## Np3PuO8 (Pm-3m)
r2SCAN meta-GGA results
magnetic moment: 0.58 μB per atom

## NbCoIr2 (Cmcm)
r2SCAN meta-GGA results
magnetic moment: 0.00 μB per atom

## MnPtSi (Pnma)
r2SCAN meta-GGA results
magnetic moment: 1.17 μB per atom
lab value: saturation moment per atom = 1 μB (orthorhombic TiNiSi-type, in a saturating field, 2 K, pulsed-field magnetisation up to 600 kOe)

## U4RhGa12 (Im-3m)
r2SCAN meta-GGA results
magnetic moment: 0.00 μB per atom

## ScTiAl4 (F-43m)
r2SCAN meta-GGA results
magnetic moment: 0.15 μB per atom

## Fr2RbAgF6 (Fm-3m)
r2SCAN meta-GGA results
magnetic moment: 0.00 μB per atom

## Ba2BiCoO5 (Cmc21)
r2SCAN+U results
magnetic moment: 0.00 μB per atom

## MnCu5Sn2 (P4/mmm)
r2SCAN meta-GGA results
magnetic moment: 0.48 μB per atom

## ordered CsHg0.5Zn1.5F6 (C2/m)
r2SCAN meta-GGA results
magnetic moment: 0.00 μB per atom

## Ti4CuGaC2 (P-6m2)
r2SCAN meta-GGA results
magnetic moment: 0.07 μB per atom

## TiCo4Si2 (P42/mnm)
r2SCAN meta-GGA results
magnetic moment: 0.88 μB per atom

## Fe3PdP2 (Pmc21)
r2SCAN meta-GGA results
magnetic moment: 0.00 μB per atom